- Hg2Zn3S2Te3 (R3m, No. 160), uniaxially strained by +1.5% along [1-100]: r2SCAN volume 27.7 Å³/atom
- C2H18CdN2O12S2 (P-1), at 1 GPa: TASK mean electron effective mass 1.01 m_e
- Hf3NbRh12 (Im-3m), at 8 GPa: r2SCAN volume 14.4 Å³/atom
- copper zinc tin sulfide (I-42m, No. 121), uniaxially strained by +0.75% along [110]: HSE06 calculated band gap 1.29 eV
- ordered InP0.875As0.125 (Fmm2, No. 42): r2SCAN hole mass (harmonic mean over directions) 0.150 m_e
- C7H8N4S (P2_1, No. 4), external pressure of 1 GPa: r²SCAN+D3(BJ) (remark: doubtful) mean electron effective mass 6.04 m_e
- Ti3Nb2Ru3 (Cmmm, No. 65), [010]–[100] shear strain: +3%: r2SCAN calculated band gap 0.00 eV
- C10H12N2 (P2_1/c, No. 14), external pressure of 2 GPa: r²SCAN+D3(BJ) volume 7.5 Å³/atom; vs lab value: C10H12N2 (P21/c) at ambient pressure: volume = 9.28 Å³/atom (298 K, diffraction)
- wurtzite manganese(II) telluride (P6_3mc, No. 186): HSE06 (remark: not the ground state) largest spin moment on one atom 4.532 μB; vs lab value: MnTe (NiAs type, P63/mmc): ordered moment = 5 μB (for Mn)
- Pb3S2Te (C2/m, No. 12), Immm ordering: optPBE-vdW energy relative to the C2/c order 3.779 meV/atom
- cubic cesium lead tribromide (Pm-3m, No. 221): r2SCAN mean electron effective mass 0.23 m_e
- Cu2HgGeSe2Te2 (Fmm2): r2SCAN volume 25.9 Å³/atom
- D019 Fe3Ga (P63/mmc), spins parallel: WC net magnetic moment 1.55 μB/atom
- PuRh2Si2 (I4/mmm, No. 139), +3% (100) biaxial strain: HSE06 (remark: not the ground state) calculated band gap 0.00 eV
- CoSnBr6 (R-3, No. 148): PBEsol net magnetic moment 0.38 μB/atom
- CrAl (Fd-3m, No. 227), +3% (110) biaxial strain: evGW0@r²SCAN calculated smallest direct gap 0.967 eV
- Cu7Ni (Fm-3m): PET-OMat-S (machine-learned potential) elastic Debye temperature 366.8 K
- Pt2In (P6_3/mmc, No. 194), external pressure of 15 GPa: vdW-DF3-opt2 density of states within about 0.2 eV of the Fermi level 0.276 states/eV per atom
- Zr7Mo (I4/mmm, No. 139): vdW-DF-C09 calculated band gap 0.00 eV
- SrBiFeNbO6 (R3, No. 146), -2.25% (0001) biaxial strain: mBEEF net magnetic moment 0.40 μB/atom
- rock salt thallium(I) chloride (Fm-3m, No. 225), -2% (110) biaxial strain: GW (G0W0 from r²SCAN) calculated smallest direct gap 3.597 eV; vs lab value: unstrained TlCl (CsCl structure, Pm-3m): smallest direct gap = 3.41 eV (4.2 K, X6+ to X6-)
- Co3PtNi2 (I4_1/amd, No. 141), +2.4% (001) biaxial strain, out-of-plane dimension fixed: PBEsol density of states within about 0.4 eV of the Fermi level 1.209 states/eV per atom, spin polarisation near the Fermi level -66.44 %, largest spin moment on one atom 1.779 μB, energy relative to the unstrained cell 18.77 meV/atom, mean in-plane stress, positive in tension 10.66 GPa
- TiScBr6 (R-3, No. 148), same cell size and shape as TiGaBr6: rVV10 density of states within about 0.2 eV of the Fermi level 0.626 states/eV per atom, spin polarisation near the Fermi level 99.98 %, largest spin moment on one atom 0.882 μB
- CsEuTe2 (P63/mmc), +2.4% uniaxial strain along [0001], other dimensions held: PBEsol density of states within about 0.2 eV of the Fermi level 1.383 states/eV per atom, spin polarisation near the Fermi level 81.73 %, largest spin moment on one atom 6.358 μB, energy relative to the unstrained cell 2.799 meV/atom, uniaxial stress, positive in tension 0.969 GPa